First-principles data

With r2SCAN, at 300 K with vibrations, we obtain for LaB2C2 in P4/mbm a volume at 300 K with vibrations by r2SCAN of 11.74 Å³ per atom. Measurements on it find a volume of 11.55 Å³/atom (diffraction). Calculations on Mg3Pd2AuH3 in P-3m1 with r2SCAN, at 300 K with vibrations yield a volume at 300 K with vibrations by r2SCAN of 12.43 Å³ per atom. Calculations on antiperovskite Ni3InN with r2SCAN, at 300 K with vibrations yield a volume at 300 K with vibrations by r2SCAN of 11.45 Å³ per atom. Calculations on TaRuSb in F-43m with r2SCAN, at 300 K with vibrations yield a volume at 300 K with vibrations by r2SCAN of 19.53 Å³ per atom. Calculations on tetragonal lanthanum carbide in I4/mmm with r2SCAN, at 300 K with vibrations yield a volume at 300 K with vibrations by r2SCAN of 17.33 Å³ per atom. Experiment gives it a volume of 16.95 Å³/atom (diffraction). With r2SCAN, at 300 K with vibrations, we obtain for SnP3 in R-3m a volume at 300 K with vibrations by r2SCAN of 21.57 Å³ per atom. As measured, it has a volume of 20.65 Å³/atom (diffraction). Calculations on NaCl-type strontium sulphide with r2SCAN, at 300 K with vibrations yield a volume at 300 K with vibrations by r2SCAN of 27.96 Å³ per atom. Measurements on it find a volume of 27.14 Å³/atom (diffraction). With r2SCAN, at 300 K with vibrations, we obtain for BaBiO2Cl in Cmcm a volume at 300 K with vibrations by r2SCAN of 22.55 Å³ per atom. With r2SCAN+rVV10, at 300 K with vibrations, we obtain for NaTlTe in P4/nmm a volume at 300 K with vibrations by r2SCAN of 32.62 Å³ per atom. Calculations on half-Heusler MgNiSb with r2SCAN, at 300 K with vibrations yield a volume at 300 K with vibrations by r2SCAN of 18.56 Å³ per atom. With r2SCAN, at 300 K with vibrations, we obtain for ThRuSi3 in I4mm a volume at 300 K with vibrations by r2SCAN of 17.86 Å³ per atom. With r2SCAN, at 300 K with vibrations, we obtain for zinc metavanadate (ZnV2O6) in P-1 a volume at 300 K with vibrations by r2SCAN of 11.30 Å³ per atom. In experiments on ZnV2O6 (C2), the volume is 11.07 Å³/atom (diffraction). Calculations on Pa2MoOs3Al8 in Cmcm with r2SCAN, at 300 K with vibrations yield a volume at 300 K with vibrations by r2SCAN of 16.94 Å³ per atom. Calculations on CaCu2S2 in P-3m1 with r2SCAN, at 300 K with vibrations yield a volume at 300 K with vibrations by r2SCAN of 17.45 Å³ per atom. Calculations on CaPb3Te4 in Pm-3m with r2SCAN, at 300 K with vibrations yield a volume at 300 K with vibrations by r2SCAN of 35.09 Å³ per atom. With r2SCAN, at 300 K with vibrations, we obtain for ScZr in Pmmn a volume at 300 K with vibrations by r2SCAN of 24.13 Å³ per atom. Calculations on Tm2Zn17 in R-3m with r2SCAN, at 300 K with vibrations yield a volume at 300 K with vibrations by r2SCAN of 15.49 Å³ per atom. Experimentally, it has a volume of 15.91 Å³/atom (diffraction). Calculations on lead bismuth oxyiodide (PbBiO2I) in Cmcm with r2SCAN, at 300 K with vibrations yield a volume at 300 K with vibrations by r2SCAN of 23.31 Å³ per atom. Calculations on Tb3Te4Br in Pnma with r2SCAN, at 300 K with vibrations yield a volume at 300 K with vibrations by r2SCAN of 32.27 Å³ per atom. With r2SCAN, at 300 K with vibrations, we obtain for LiCuIn2S4 in I-4 a volume at 300 K with vibrations by r2SCAN of 22.18 Å³ per atom. With r2SCAN, at 300 K with vibrations, we obtain for L12 lanthanum tristannide in Pm-3m a volume at 300 K with vibrations by r2SCAN of 28.18 Å³ per atom. Experimentally, LaSn3 (Pm-3m) has a volume of 27.34 Å³/atom (diffraction). Calculations on Na2AuAs in Cmcm with r2SCAN, at 300 K with vibrations yield a volume at 300 K with vibrations by r2SCAN of 23.06 Å³ per atom. With r2SCAN, at 300 K with vibrations, we obtain for XA-type Fe2CoSi a volume at 300 K with vibrations by r2SCAN of 10.91 Å³ per atom. Calculations on LiPd2Ga3 in P-3m1 with r2SCAN, at 300 K with vibrations yield a volume at 300 K with vibrations by r2SCAN of 14.72 Å³ per atom.